Sb4S5Cl2 (Pnma): calculated and measured properties

Volume: experiment: 25.54 Å³/atom (diffraction) | calculated: r2SCAN+rVV10 25.88 Å³/atom